{"formula": "GaAl2N3", "sg": "I-4m2", "case": "+2.4% uniaxial strain along [100], other dimensions held", "xc": "PET-OMat-S (machine-learned potential)", "energy relative to the unstrained cell [meV/atom]": 7.090, "uniaxial stress, positive in tension [GPa]": 8.468}
{"formula": "SnS₂", "sg": "I4/mcm", "xc": "HSE06", "calculated band gap [eV]": 0.00, "experimental value": "SnS2 (P-3m1): band gap = 2.28 eV (single crystal, p-type, halogen-free vapor transport, 5% excess sulfur)"}
{"formula": "WO₃", "sg": "P-42₁m", "case": "(001)-plane biaxial strain: +1.5%", "xc": "MACE-MPA-0 (machine-learned potential)", "remark": "doubtful", "volume [Å³ per atom]": 14.8, "experimental value": "unstrained WO3 (P21/c): volume = 13.24 Å³/atom (diffraction)"}
{"formula": "Ga2AlBN4", "sg": "P-42m", "case": "-0.75% biaxial strain in the (001) plane", "xc": "MS2", "energy relative to the unstrained cell [meV/atom]": 1.306, "mean in-plane stress, positive in tension [GPa]": -2.712}
{"formula": "InY₂SbO₇", "sg": "Ama2", "xc": "r2SCAN", "density [g/cm³]": 6.176, "mean distance to the nearest neighbour [Å]": 2.059, "lattice constant a [Å]": 7.465, "lattice constant b [Å]": 10.40, "lattice constant c [Å]": 7.289, "mean distance from the Sb site to its 6 nearest neighbours [Å]": 1.972}
{"formula": "Ga3PAs2", "sg": "P63mc", "xc": "LDA", "calculated band gap [eV]": 0.74}
{"formula": "PdScP", "sg": "F-43m", "xc": "PET-OMat-S (machine-learned potential)", "shear modulus (Hill average) [GPa]": 44.12, "Young's modulus (Hill average) [GPa]": 116.5, "elastic constant C11 [GPa]": 139.8, "elastic constant C12 [GPa]": 92.01, "elastic constant C44 [GPa]": 66.41, "Poisson's ratio (Hill average)": 0.320}
{"formula": "antiperovskite Mg₃NSb", "case": "(001)-plane biaxial strain: +0.8%", "xc": "PBEsol", "calculated band gap [eV]": 0.71, "experimental value": "Mg3NSb (Pm-3m): smallest direct gap = 1.3 eV (film, 295 K, optical absorption onset)"}